Computed values

We ran PBEsol on Li₂CaMgCl₆ in R3 (remark: without LO-TO splitting) and found that its ω_max(Γ) is 316 cm-1.

We ran r2SCAN on V₄C₃ in R-3m and found that its elastic stiffness coefficient c33 is 518.8 GPa, its elastic stiffness coefficient c44 is 131.5 GPa, its ν (Hill average) is 0.242, its vL (polycrystal) is 9.217 km s⁻¹, its polycrystalline shear wave velocity is 5.375 km s⁻¹ and its ΘD (elastic) is 831.8 K.

We ran mBJ on LaHfNO₂ in I2₁2₁2₁ (P = 2.5 GPa) and found that its computed minimum direct energy gap is 3.135 eV. When LaHfNO2 (Pnma) at ambient pressure is measured, the band gap is 3.35 eV.

We ran r2SCAN on UAgSi in P6₃/mmc (remark: doubtful) and found that its volume per atom is 19.1 Å³/atom.

When Zn₂PtSn in Cmc2₁ is calculated with MACE-MPA-0 (machine-learned potential), the volume per atom is 18.4 Å³/atom.

When ScAu₆Bi in P4/mmm is calculated with SevenNet-l3i5 (machine-learned potential) (remark: doubtful: it relaxed to a cell whose proportions differ from the given one's by over 8%), the G_Hill is 12.76 GPa, the Young's modulus (Voigt–Reuss–Hill average) is 36.68 GPa, the elastic stiffness coefficient c11 is 107.9 GPa, the elastic stiffness coefficient c12 is 89.71 GPa, the elastic stiffness coefficient c13 is 91.32 GPa and the elastic stiffness coefficient c33 is 114.7 GPa.

When Ba2InSbO6 in P4/mmm is calculated with MACE-MPA-0 (machine-learned potential), the lowest q = 0 optical phonon frequency ν_opt (minus sign if imaginary) is 81.51 cm-1.

We ran HSE06 on Sn₂Te₃ in P1 and found that its cell parameter a is 6.502 Å, its b is 6.582 Å, its c is 9.437 Å, its density is 6.134 g/cm^3, its average nearest-neighbour interatomic distance is 2.878 Å and its distance from tin to the closest atom in its first coordination shell is 2.925 Å.

We ran AM05 on HfFe₂Pd₉ in P4/mmm (remark: doubtful: it includes the strain energy of another functional's geometry) and found that its formation energy from the elements is -0.34 eV per atom.

We ran LDA on ordered SrZr₀.₅Hf₀.₅O₃ in P2₁/c and found that its computed band gap is 3.79 eV.

We ran r2SCAN on NbAg₃ in Pm-3m and found that its density is 9.684 g/cm^3, its average nearest-neighbour interatomic distance is 2.934 Å, its cell parameter a is 4.149 Å and its average Nb-site bond length (12 nearest neighbors) is 2.934 Å.

We ran r2SCAN on ordered Ta₁.₅Nb₀.₅WCo in Pmm2 (remark: doubtful: a missing or small moment may come from starting with too little spin, or none) and found that its DOS near EF (about ±0.2 eV) is 0.848 states/eV per atom.

We ran PET-OMAD-S (machine-learned potential) on La₄Y₃AlO₁₂ in P-1 ((100) in-plane biaxial strain of -1.2%) and found that its volume per atom is 14.1 Å³/atom.

We ran PBEsol on Ti₂W₃Ni in C2 (P = 6 GPa) and found that its volume per atom is 14.7 Å³/atom.

When ordered Mg₀.₇₅Zn₀.₂₅O in R-3m is calculated with HSE06, the computed band gap is 5.13 eV.

We ran r2SCAN on OsGa₂ in Fddd and found that its ΘD (elastic) is 396.2 K.